DFT results

HSE06 predicts that Y2OsNiGe4 (Pm) (remark: doubtful: this method may have relaxed the cell to another structure than the given one) has a V/N of 18.5 Å³/atom. GGA-PBEsol predicts that CaLa2Ni2 (Cmmm) has a V/N of 25.4 Å³/atom. r2SCAN+rVV10 predicts that PbGeSn2Se3Te (Amm2) has a V/N of 27.5 Å³/atom. PET-OMat-S (machine-learned potential) predicts that Y5Au4Al (P4/mmm) has a V/N of 23.4 Å³/atom. PET-OMat-S (machine-learned potential) predicts that Zr2Ir2FeNiAl2 (P-4m2) has a V/N of 15.2 Å³/atom. HSE06 gives MgHgZn2S4 (R3m) a V/N of 22.1 Å³/atom. r²SCAN predicts that CaCdZn2 (P2_1/m) has a V/N of 20.9 Å³/atom. PET-OMat-S (machine-learned potential) gives Mo5WSi2 (P-4m2) a V/N of 14.8 Å³/atom. GGA-PBEsol predicts that MgCd4O5 (I4/mmm) has a V/N of 12.3 Å³/atom. EAM (force field) predicts that Co6Pd2Ni (C2/m) has a V/N of 12.1 Å³/atom. GGA-PBEsol predicts that anti-CdI2-type Ta2C has a V/N of 13.6 Å³/atom. Measurements on it find a volume of 13.77 Å³/atom (293 K, diffraction). PET-OMat-S (machine-learned potential) predicts that Sr2Ni4GaGe (P2_1/m) has a V/N of 19.5 Å³/atom.